Formula, Space group, System, Theory, Remark, Result, expt.
orthorhombic Ti-Co-Pt-Cu compound TiCoPtCu, No. 47, "Li-for-Cu substitution (LiCu), 1 of 8 replaced", PBEsol, -, unit cell dimension a 3.494 Å; length of lattice vector b 3.710 Å; unit-cell edge length c 3.914 Å; average bond length at the dopant site (12 nearest neighbors) 2.625 Å; volume change per atom -0.088 %, -
tetragonal V-Rh compound VRh, No. 123, -, r2SCAN, -, unit cell dimension a 2.714 Å; unit-cell edge length c 3.638 Å; ρ 9.535 g cm⁻³; avg. NN distance r_NN 2.644 Å; separation of the closest pair of atoms 2.644 Å, "a = 2.749, c = 3.595 Å (diffraction)"
tetragonal ordered Al2CS0.5Se0.5, No. 82, "Cl-for-Se substitution (ClSe), 1 of 8 replaced", r2SCAN, -, unit cell dimension a 5.097 Å; unit-cell edge length c 9.723 Å; average bond length at the dopant site (4 nearest neighbors) 2.571 Å; volume change per atom -0.248 %, -
wolframite-type MoNiO4, No. 13, "Sn-for-Ni substitution (SnNi), 1 of 4 replaced", r2SCAN, not the ground state, unit cell dimension a 4.632 Å; length of lattice vector b 5.663 Å; unit-cell edge length c 4.941 Å; average bond length at the dopant site (6 nearest neighbors) 2.056 Å; volume change per atom 2.995 %, -
monoclinic tantalum molybdenum nitride (Ta3MoN4), No. 10, "As-for-N substitution (AsN) (next to 1 Mo and 5 Ta), 1 of 16 replaced", r2SCAN, -, unit cell dimension a 5.122 Å; length of lattice vector b 2.960 Å; unit-cell edge length c 5.848 Å; average bond length at the dopant site (6 nearest neighbors) 2.432 Å; volume change per atom 5.026 %, -
rhombohedral La-Au-Ag-Ga compound LaAu4AgGa2, No. 166, "Li-for-Ag substitution (LiAg), 1 of 4 replaced", r2SCAN, -, unit cell dimension a 4.472 Å; unit-cell edge length c 27.46 Å; average bond length at the dopant site (8 nearest neighbors) 2.681 Å; volume change per atom -1.397 %, -
triclinic potassium magnesium copper sulfide (KMgCuS2), No. 2, "Bi-for-S substitution (BiS), 1 of 12 replaced", HSE06, -, unit cell dimension a 7.224 Å; length of lattice vector b 5.556 Å; unit-cell edge length c 6.463 Å; mean dopant–nearest-neighbour distance 2.524 Å; volume change per atom 2.949 %, -
In8SeS7, Pm, -, r2SCAN, -, unit cell dimension a 4.729 Å; length of lattice vector b 3.985 Å; unit-cell edge length c 21.41 Å, -
tetragonal ordered Ta0.2Nb0.8W, No. 123, -, r2SCAN, -, unit cell dimension a 3.227 Å; unit-cell edge length c 16.13 Å, -
orthorhombic Ti-Nb-Al compound Ti2NbAl3, No. 65, -, r2SCAN, -, unit cell dimension a 3.978 Å; length of lattice vector b 11.94 Å; unit-cell edge length c 4.093 Å; ρ 4.605 g cm⁻³; avg. NN distance r_NN 2.807 Å; separation of the closest pair of atoms 2.786 Å, -
tetragonal Ta-Pt-In compound TaPt12In3, No. 123, "Ge-for-In substitution (GeIn) (site 1 of 2), 1 of 6 replaced", r2SCAN, -, unit cell dimension a 3.998 Å; unit-cell edge length c 15.93 Å; average bond length at the dopant site (12 nearest neighbors) 2.798 Å; volume change per atom -0.746 %, -
cubic neptunium sulfide (NpS), No. 221, -, PBEsol, -, unit cell dimension a 3.337 Å, -